Calculated properties

| compound | space group | case | theory | remark | result | expt. |
|---|---|---|---|---|---|---|
| Ge3Si | P3m1 | +1.8% shear strain between [1-100] and [0001] | PBE0 | - | calculated band gap 1.34 eV | - |
| MgHgZn₂Te₄ | No. 115 | - | PBE | - | cell volume per atom 32.5 Å³ per atom | - |
| HgZnTe₂ | No. 156 | - | PBE0 | - | calculated band gap 1.27 eV | - |
| wolframite-type ScTaO4 | P2/c | - | LAK | doubtful: it includes the strain energy of another functional's geometry | ΔEf -3.58 eV/atom | - |
| Ru2Au2CdGe | P-6m2 | - | MACE-MPA-0 (machine-learned potential) | - | lowest zone-centre optic mode frequency (negative when imaginary) -84.62 1/cm | - |
| WMoC | No. 30 | - | r2SCAN | - | largest W–ligand distance in the first coordination shell 2.128 Å | - |
| YbReMnSb₂ | No. 156 | +1.5% uniaxial deformation along [0001] | RPBE | - | magnetization M 0.49 μB/atom | - |
| NbW₂MoSe₈ | No. 25 | - | PBE+D3(BJ) | - | cell volume per atom 20.1 Å³ per atom | - |
| monoclinic Li2ZrO3 | C2/c | +1% biaxial strain in the (001) plane, other dimensions held | rigid-ion Morse (force field) | - | energy relative to the unstrained structure 1.731 meV/atom; mean in-plane stress σ∥ (positive = tensile) 2.678 GPa | - |
| ZrPtSe₄ | No. 12 | - | PBE+D3(BJ) | - | mean distance between the zirconium site and the 6 closest atoms 2.676 Å | - |
| AgInOTe | No. 156 | - | PBE | - | cell volume per atom 23.4 Å³ per atom | - |
| K₅Sr₂Bi₃ | No. 139 | - | HSE06 | - | calculated band gap 0.47 eV | - |
| α-tantalum hemicarbide | - | ε_biax = +1% in the (0001) plane | WC | - | near-Fermi-level density of states (DOS, window half-width ≈ 0.2 eV) 0.242 states/eV per atom | - |
| Mn2Ge2Se3Te | Pm | - | LDA (VWN) | - | calculated band gap 0.00 eV | - |
| NaBrF | No. 139 | - | LDA | - | lowest zone-centre optic mode frequency (negative when imaginary) 54.05 1/cm | - |
| petedunnite (CaZnSi2O6) | C2/c | - | PBEsol | - | cell volume per atom 11.1 Å³ per atom | volume = 11.18 Å³/atom (diffraction) |
| TiReS₄ | No. 187 | - | PBE+D3(BJ) | - | ΔEf -0.85 eV/atom | - |
| In₂Mn₂N₃Cl₃ | No. 187 | - | PBE | - | magnetization M 0.67 μB/atom | - |
| CdZn₅S₃Te₃ | No. 156 | - | Stillinger-Weber (force field) | without LO-TO splitting | highest phonon wavenumber at q = 0 (without LO–TO splitting) 437 1/cm | - |
| calcium carbonate | No. 62 | ε_biax = +2% in the (010) plane | PBE | - | cell volume per atom 13.2 Å³ per atom | unstrained CaCO3 (Pnma): volume = 11.35 Å³/atom (diffraction) |
| SnGeO2 | Cmc21 | - | rev-vdW-DF2 | - | directionally averaged hole effective mass (harmonic mean) 1.007 m_0 | - |
| ScPb₂TaO₆ | No. 44 | Pmm2 ordered phase, 100% dissimilar pairs | PBEsol | - | CBM effective mass 0.32 m_0 | - |
| CoNiB | No. 46 | ε_biax = -1% in the (001) plane | PBE | - | near-Fermi-level density of states (DOS, window half-width ≈ 0.2 eV) 1.049 states/eV per atom; spin polarization P close to the Fermi level -38.27 %; maximum spin magnetic moment on a single atom 0.481 μB; energy relative to the unstrained structure 2.155 meV/atom; mean in-plane stress σ∥ (positive = tensile) -4.014 GPa | - |
| WCo₂ | No. 164 | - | PBE | - | near-Fermi-level density of states (DOS, window half-width ≈ 0.2 eV) 1.346 states/eV per atom; Fermi-surface average of vF 2.315 10⁵ m/s; spin polarization P close to the Fermi level -44.30 %; maximum spin magnetic moment on a single atom 0.610 μB | - |